Simulation summary

- γ-TeO₂, chlorine interstitial (Clᵢ): the study of a defect in HSE06 (with r2SCAN's lattice and size correction) HSE06 donor charge transition level below the conduction band minimum 2.96 eV, acceptor transition level of the defect above the valence band maximum (HSE06) 1.27 eV, HSE06 ionization energy of the deepest defect level, measured from the nearer band edge 1.27 eV
- Cr1 Ir6 O36 Sc17 (No. 1): r²SCAN bulk modulus K 197 GPa
- Al2 As3 Ga1 (No. 9): r²SCAN (remark: no self-trapped carrier was found) E_ST (hole) 0.00 eV
- B4 Hf1 Ti1 (0001) (No. 191): r²SCAN (remark: on the Hf side of (0001), next to Hf) r2SCAN dissociative adsorption energy of H₂O (adjacent fragments) -3.93 eV
- Ge2 Ni2 Tm1 (103) (No. 139), no spin: r²SCAN work function φ 4.32 eV
- RaPd6Ga4 (P-6m2): r²SCAN theoretical band-gap energy 0.00 eV
- N3 Ta1 Zn2 (No. 36), cobalt interstitial (Coᵢ): r2SCAN, against HSE06's band edges position of the defect's donor level below E_CBM 1.26 eV, acceptor level above the VBM 3.10 eV, trap depth of the deepest defect level, relative to the nearest band edge 1.26 eV
- full-Heusler Li₂TlBi: HSE06 (remark: without spin-orbit coupling) theoretical band-gap energy 0.00 eV
- BaS3 (P-421m): r²SCAN net spin moment 0.00 μ_B/atom
- O10 Sn4 Ti1 (No. 136), neutral oxygen monovacancy (V_O), O-rich: r²SCAN E_f 4.23 eV
- F4 Na1 Sb1 (No. 14): r2SCAN+rVV10 ρ 4.17 g/cc, formation energy with respect to competing phases 0 meV per atom, atomization energy per atom 3.96 eV/atom [measured: density 3.83 g/cm³]
- As2 Ba4 Se1 (No. 122), no spin: r²SCAN enthalpy of formation -1.67 eV/atom
- Zn8Ti7TaF48 (R-3): r2SCAN0 enthalpy of formation -3.38 eV/atom
- Au1 Ba8 N8 O16 Ta7 (No. 99): r²SCAN average volume per atom 14.2 Å³ per atom
- Al1 O4 Ta1 (No. 12): HSE06 theoretical direct band gap 6.11 eV
- half-Heusler CePtBi: r²SCAN maximum local magnetic moment 0.93 Bohr magnetons, spontaneous magnetization 0.00 T, FM stabilisation energy against the most favourable competing order -1 meV per magnetic atom
- As2 Ba1 Cd1 O7 (No. 2): r2SCAN+rVV10 net spin moment 0.00 μ_B/atom
- F6 Gd1 K3 (No. 14): r²SCAN (remark: the magnetic order is undecided) maximum local magnetic moment 6.84 Bohr magnetons, spontaneous magnetization 0.43 T
- BiNbO4 (P-1): r²SCAN net spin moment 0.00 μ_B/atom
- K2TeCl4 (I4/mmm): r2SCAN+rVV10 ρ 2.76 g/cc, formation energy with respect to competing phases 50 meV per atom, atomization energy per atom 2.95 eV/atom
- rhombohedral PbZrO₃ (No. 160): the study of doping limits (r2SCAN, against HSE06's band edges) p-type doping limit relative to the valence band maximum 0.87 eV
- B1 I1 N2 Sr2 (No. 11): r²SCAN enthalpy of formation -1.49 eV/atom
- Al1 C1 Y1 (No. 129): r²SCAN Wulff-averaged surface energy 1.09 J m⁻², percentage of total facet area from the dominant form in the equilibrium morphology 71 %, flatness of the equilibrium crystal shape 1, elongation of the Wulff shape 1.5, sphericity of the equilibrium crystal shape 0.84, E_f of a 5 nm nanoparticle -0.267 eV/atom
- BiIrS (P213): r2SCAN+rVV10 enthalpy of formation -0.36 eV/atom
- Na2 S3 Zn2 (No. 15): r2SCAN+rVV10 enthalpy of formation -1.12 eV/atom
- α-Ga2O3 (R-3c): HSE06 theoretical direct band gap 4.87 eV [measured: smallest direct gap 5.3 eV (α (corundum))]
- Y4Ag3In (R-3m): r²SCAN enthalpy of formation -0.41 eV/atom
- LaPd2Al2 (P4/nmm), (111) surface: r2SCAN+rVV10 work function φ 3.74 eV
- Ga1 N3 Zr4 (101̄3) (No. 194): r²SCAN γ_surf 2.06 J m⁻²
- KAgSe (P4/nmm), neutral Se vacancy, Se-rich: HSE06 E_f 2.87 eV
- TiV2O4 (Fd-3m), (210) surface: r2SCAN+U+rVV10 γ_surf 1.95 J m⁻²
- rock-salt InN (Fm-3m): r2SCANh average volume per atom 12.5 Å³ per atom [measured: InN (P63mc): volume 15.39 Å³/atom (diffraction)]